Crystal & Space group & Case & experimental value & Method & Remark & Result \\
\hline
AlAsO$_{4}$ (aluminum arsenate) & I4$_{1}$md, tetragonal & - & AlAsO4 (P3121): formation enthalpy = -1431.1 kJ/mol, or -2.4721 eV/atom (298.15 K) & DFT-HSE06 & - & formation energy -2.02 eV per atom \\
Sr2CaMgSn2 & P42/nmc & - & - & r2SCAN+rVV10, averaged at 300 K & - & mean hole mass 0.41 mₑ \\
HBr phase III & Cmc21 & - & - & time-dependent LDA & - & main peak of electron energy loss by TDDFT 19.0 eV \\
SiO$_{2}$ (silica) & I$\bar{4}$2d, tetragonal & - & SiO2 (P42/mnm): optical gap = 8.75 eV (single crystal, 290 K, optical absorption threshold) & DFT-HSE06 & - & computed least direct gap 7.71 eV \\
RbKTe$_{2}$ & P6$_{3}$/mmc, hexagonal & temperature: 300 & - & Boltzmann equation in PET-MAD, on a structure that the potential relaxed and DFT didn't & - & mean lattice thermal conductivity at 300 K by the Boltzmann equation in a learned potential 0.71 W/(m K); lattice thermal conductivity in its best direction at 300 K by the Boltzmann equation in a learned potential 0.79 W/(m K); lattice thermal conductivity in its worst direction at 300 K by the Boltzmann equation in a learned potential 0.57 W/(m K); ratio of the best direction's lattice thermal conductivity to the worst's at 300 K by the Boltzmann equation in a learned potential 1.37; mean lattice thermal conductivity with one isotope of each element at 300 K by the Boltzmann equation in a learned potential 0.72 W/(m K); mean width of the phonons, as a share of their frequency, at 300 K by the Boltzmann equation in a learned potential 5.3 % \\
Nb$_{5}$B$_{8}$Cl$_{2}$ & Immm, orthorhombic & - & - & r2SCAN+rVV10 & - & highest plasma frequency of any direction 5.80 eV; difference between the highest and the lowest plasma frequency 5.18 eV \\
Ti$_{3}$ON$_{2}$ & Immm, orthorhombic & - & - & DFT-r2SCAN & - & logarithmic mean energy of the phonons that couple in r2SCAN 25.9 meV; London penetration depth without defects 45 nm; coherence length without defects in r2SCAN 19 nm; spread of the superconducting gap over the Fermi surface in r2SCAN 85 %; product of λ and the phonons' mean square energy in r2SCAN 1168 meV² \\
Cs$_{2}$AgScCl$_{6}$ & Fm$\bar{3}$m, cubic & - & - & r2SCAN+rVV10 with independent particles and HSE06's gap, at long wavelengths & - & long-wave birefringence by independent particles 0.000; long-wave refractive index by independent particles 1.79 \\
TaO$_{2}$(ClO$_{2}$) & P2$_{1}$, monoclinic & - & - & r2SCAN+rVV10 & - & barrier to sliding 8.18 meV/Å²; barrier to sliding, at the harder gap if there are two 8.18 meV/Å² \\
KNi$_{3}$Pb$_{5}$ & P6/mmm, hexagonal & - & - & DFT-r2SCAN & - & net magnetic moment 0.00 μB per atom \\
Er$_{3}$CuSiS$_{7}$ & P6$_{3}$, hexagonal & - & - & r2SCAN+rVV10 & - & largest coupling of a longitudinal thickness vibration 15.4 %; largest longitudinal piezoelectric strain coefficient 31.7 pC/N; largest longitudinal piezoelectric stress coefficient 1.59 C/m²; largest transverse coefficient e31,f of a clamped film 1.42 C/m²; largest longitudinal piezoelectric voltage coefficient 156.4 mV m/N; largest harvesting figure e31,f²/ε 12.1 GPa \\
LiSrCu2P2 & P-3m1 & - & - & DFT-r2SCAN & - & net magnetic moment 0.00 μB per atom \\
Rb$_{2}$Ge$_{2}$Se$_{5}$ & C2/c, monoclinic & temperature: 300 & - & Boltzmann equation in r2SCAN+rVV10 & - & mean lattice thermal conductivity at 300 K by the Boltzmann equation in r2SCAN 0.26 W/(m K); lattice thermal conductivity in its worst direction at 300 K by the Boltzmann equation in r2SCAN 0.21 W/(m K); ratio of the best direction's lattice thermal conductivity to the worst's at 300 K by the Boltzmann equation in r2SCAN 1.51; mean width of the phonons, as a share of their frequency, in r2SCAN with dispersion forces at 300 K 5.1 %; share of the lattice thermal conductivity that is tunnelling between modes in r2SCAN with dispersion forces at 300 K 57 % \\
Zr$_{2}$TiGeO$_{8}$ & Cmm2, orthorhombic & - & - & DFT-r2SCAN & - & net magnetic moment 0.00 μB per atom \\
MgHg$_{2}$ & P6$_{2}$22, hexagonal & - & MgHg2 (I4/mmm): volume = 21.60 Å³/atom (diffraction) & DFT-r2SCAN & - & volume 21.9 Å³ per atom \\
TaI2Br3 & Pmmn & - & - & rev-vdW-DF2 & - & net magnetic moment 0.00 μB per atom \\
Ni$_{2}$HgIn & Fm$\bar{3}$m, cubic & - & - & a learned potential, Reuss's bound at 300 K, on a structure that the potential relaxed and DFT didn't & - & Reuss bulk modulus at 300 K by a learned potential 129.2 GPa \\
Rb4AgSnBi2 & Pma2 & - & - & r2SCAN+rVV10 & - & volume 40.4 Å³ per atom \\
Zr2SnC MAX phase & P63/mmc & - & - & PBEsol, at 300 K with vibrations & - & volume at 300 K with vibrations by PBEsol 17.74 Å³ per atom \\
PbIF (lead fluoroiodide) & P4/nmm, tetragonal & - & - & r2SCAN, of the electrons alone & - & birefringence 0.373; refractive index 2.340 \\
NO$_{3}$Cl (chlorine nitrate) & P2$_{1}$, monoclinic & - & - & vdW-DF3-opt2 & - & formation energy -0.22 eV per atom \\
LiZrPt2 & P4/mmm & - & - & DFT-r2SCAN & - & share of sunlight that a flat surface absorbs 45 %; plasmonic quality −ε1/ε2 at 350 nm 0.01; reflectance at 350 nm 46 %; transmittance of daylight through a film 10 nm thick 23 %; contrast of the reflectance between polarisations at 350 nm 5 points; ratio of the second-greatest to the greatest of the three principal plasma energies 1 \\
Nd$_{3}$LuN$_{4}$ & P4/mmm, tetragonal & temperature: 600, doping: 20 & - & DFT-r2SCAN & 4f levels left out & two-signed Seebeck coefficient at 600 K -59 μV/K; ratio of the best axis's power factor to that of a mix of grains, with holes 1.08 \\
irarsite (IrAsS) & P2$_{1}$3, cubic & - & - & DFT-r2SCAN & - & electronic permittivity 13.88; lowest optical vibration at Γ 130 cm⁻¹; highest vibration at Γ, with the longitudinal shift 393 cm⁻¹; polar coupling factor 1/ε∞ − 1/ε0 0.0129 \\